Calculated properties

Task: estimate the DFT (r2SCAN) result for GaHg2CuS4 (No. 121).
Answer: average volume per atom 22.1 Å^3/atom

Task: estimate the PBEsol+DMFT result for FeHf5S6 (No. 162) (remark: not the ground state).
Answer: largest long-lived d-shell local moment in the paramagnetic state 2.586 Bohr magnetons and highest instantaneous on-site magnetic moment of the d electrons 2.752 Bohr magnetons

Task: estimate the DFT (PBEsol) result for ordered Ga0.4Al0.6As (No. 8) (-1.6% uniaxial deformation along [100]).
Answer: energy difference ΔE with respect to the unstrained lattice 2.252 meV per atom and applied uniaxial stress (σ > 0 for tension) -1.979 GPa

Experiment gives ZnMn (Pm-3m) a = 3.07 Å (diffraction).
Q: What does DFT (r2SCAN) give for CsCl-type ZnMn?
A: The volumetric mass density is 6.938 g/cc, the average nearest-neighbor distance is 2.655 Å, the unit-cell parameter a is 3.065 Å and the Zn-site bond length averaged over the 8 nearest neighbours is 2.655 Å.

Q: What does hybrid DFT (HSE06) give for AgBaBSe3 (No. 12) (under 6 GPa pressure)?
A: The unit-cell parameter a is 11.30 Å, the lattice constant b is 6.709 Å, the c is 8.051 Å, the volumetric mass density is 6.002 g/cc, the average nearest-neighbor distance is 2.241 Å and the Ag-site bond length averaged over the 5 nearest neighbours is 2.801 Å.

Task: estimate the r²SCAN+D3(BJ) result for Hf3TeSe2H3I3 (No. 8).
Answer: directional harmonic mean hole mass ⟨1/m_h*⟩⁻¹ 0.727 m_0, highest Gamma-point phonon wavenumber of the calculated cell 1070 cm-1 and ΔH_mix relative to HfTeHI (R3m) and HfSeHI (R3m) 1.950 meV per atom

Q: What does DFT (PBEsol) give for Bi2Zn2Sr (No. 164)?
A: The lowest zone-centre optic mode frequency (negative when imaginary) is 26.88 cm-1.

Q: What does PBE0+SOC give for HfCuYS4 (No. 74)?
A: The theoretical smallest direct gap is 1.653 eV.